[PW91] tetragonal ZrHfSi2O8 (I-4), neutral missing Si atom (site 1 of 2), 24 atoms per supercell, pure elements as reference (remark: doubtful: it includes the strain energy of another functional's geometry): energy of formation = 13.67 eV
[WC] hexagonal CdS (10-10) surface (P6_3/mmc), film 13.2 angstroms in thickness: valence band maximum below the vacuum level = 5.76 eV; vs measured: CdS (phase not stated): ionisation energy = 7.26 eV (photothreshold)
[PBEsol] hexagonal close-packed Zn (0001) surface, film 16.8 angstroms in thickness: work function φ = 4.34 eV; vs measured: work function = 4.4 eV (single crystal, (0001) face, photoemission)
[r²SCAN] MgCdSe2 (P3m1), I substituting for Se (next to 3 Cd and 1 Mg), 1 in 18: cell length a = 4.316 angstrom, unit-cell edge length c = 7.027 angstrom, ⟨d_NN⟩ (dopant site, 4-fold coordination) = 3.007 angstrom, per-atom volume change ΔV/V_0 = 2.794 %
[r²SCAN+D4] rhombohedral AlGa2InO6 (R3), neutral Al-on-In antisite defect, supercell size: 40 atoms: calculated largest gap near E_F = 3.092 eV, calculated energy of the lowest unoccupied state relative to the highest occupied state = 3.092 eV
[PBE] Ba3Zn2As4 (C2/m), (010) surface, 9.0 Å film (remark: doubtful: the gap is so narrow that the bands may be crossed or inverted): calculated lowest direct bandgap = 0.345 eV
[PBE+D3(BJ)] rhombohedral ScSbSe2Te (R3m), two-dimensional crystal, 1-layer: average nearest-neighbor distance ⟨d_NN⟩ = 2.803 angstrom, out-of-plane distance between the outermost atoms = 6.768 angstrom, cell length a = 3.990 angstrom
[LDA] m-ZrO2 (001) surface, film 7.8 angstroms in thickness (remark: doubtful: it includes the strain energy of another functional's geometry): surface energy = 1.75 J/m²; vs measured: ZrO2 (monoclinic, P21/c): mean surface energy = 3.4 J/m² (surface enthalpy, anhydrous surface, averaged over facets, calorimetry on nanoparticles)